DFT results

formula; symmetry; case; functional; remark; result; measured
InBaBO3F2; P6_3/m; -; DFT (PBEsol); -; bulk modulus B 68 GPa; -
CsLuScF7; Amm2; -; DFT (PBEsol); -; calculated direct band gap 5.553 eV; -
tellurium dioxide; C2; -; DFT-LDA; -; calculated bandgap 2.6 eV; TeO2 (amorphous): optical gap 3.79 eV (UV optical absorption)
InCsCl2; C2/c; -; PET-OMat-S (machine-learned potential); doubtful: it relaxed to a cell whose proportions differ from the given one's by over 8%; enthalpy of formation -1.6 eV/atom; -
hexagonal SnNi3; -; ε_[1-100] = -1.2%, uniaxial; r2SCAN meta-GGA; -; volume per atom 12 Å³ per atom; unstrained SnNi3 (P63/mmc): volume 12.89 Å³/atom (diffraction)
anatase (titanium dioxide); -; +2% isotropic strain within the (100) plane; GLLB-SC; -; calculated direct band gap 4.525 eV; unstrained TiO2 (anatase, I41/amd): smallest direct gap 3.5 eV
Ni2Co2GeSi; P4mm; -; MACE-MPA-0 (machine-learned potential); -; "second-order elastic constant C44 45.94 GPa; Poisson's ratio (Voigt–Reuss–Hill average) 0.383"; -
Sn2ZrF8; C2/m; -; DFT-LDA; -; calculated bandgap 3.7 eV; -